DFT-PBEsol predicts that Sn replacing Al in Rh₆Al₂B (Fm3̄m, No. 225) (substituted fraction x = 1/8) has a density of states within about 0.4 eV of the Fermi level of 0.730 states/eV per atom. DFT-PBEsol predicts that neutral antisite Al on the Ti sublattice (site 1 of 2) in Ti₄AlGeC₂ (P6̄m2, No. 187) (simulation box of 32 atoms) has a density of states within about 0.4 eV of the Fermi level of 0.383 states/eV per atom. MS-B86bl gives the (100) facet of ZrIn₃ (I4/mmm, No. 139) (4.2 Å slab) (remark: doubtful: it includes the strain energy of another functional's geometry) a surface energy of 1.13 J/m². rev-vdW-DF2 predicts that the (101) facet of SrCu₄Sn₂ (I4/mcm, No. 140) (5.6 Å slab) has a density of states within about 0.2 eV of the Fermi level of 0.553 states/eV per atom. DFT (r2SCAN) predicts that the (0001) facet of Cu₃Zn (P6₃/mmc, No. 194) (8.4 Å slab) has a work function of 4.87 eV. MS1 predicts that Hf substituting for Bi in Ba2ScBiO6 (Fm-3m) (1 in 4) (remark: doubtful) has a net spin moment of the cell of 0.998 μB. DFT-PBEsol gives Sn₂Si₇C₃ (Cm, No. 8) a formation energy of 0.40 eV per atom. DFT (r2SCAN) predicts that InGa₂P₂Sb (Imm2, No. 44) has a mean electron effective mass of 0.07 electron masses. DFT (r2SCAN) predicts that ZnPb₃S₄ (Pm3̄m, No. 221) has a density of states within about 0.4 eV of the Fermi level of 0.146 states/eV per atom. WC gives a neutral Sb-site vacancy (site 1 of 2) in Ga₈As₅Sb₃ (Pmm2, No. 25) (simulation box of 32 atoms) a calculated gap between filled and empty levels of 0.000 eV. r2SCAN+rVV10 predicts that VN (I41md) has a formation energy of -1.41 eV per atom. In the lab, VN (Fm-3m) shows a formation enthalpy of -220 kJ/mol. SG4 predicts that Zn₂STe (I4̄2d, No. 122) has a bulk modulus of 62 GPa. DFT (r2SCAN) gives the (010) surface of HfRh6Al5 (Cmmm) (12.6 Å film) a density of states within about 0.2 eV of the Fermi level of 0.415 states/eV per atom. rev-vdW-DF2 gives Al₂S₂Se (C2/m, No. 12) (remark: doubtful) a mean electron effective mass of 0.57 electron masses. DFT (r2SCAN) predicts that Ti₅AlSn₂ (I4/mcm, No. 140) has a density of states within about 0.4 eV of the Fermi level of 1.036 states/eV per atom. hybrid DFT (HSE06) gives the (100) facet of Cu₂FeSnS₄ (I4̄2m, No. 121) (8.1 Å slab) (remark: not the ground state; doubtful) a calculated band gap of 0.43 eV. Measurements on bulk Cu2FeSnS4 (I-42m) find an optical gap of 1.32 eV (at an unstated temperature, from a Tauc plot of absorbance, the lower of two powders, the other giving 1.39 eV).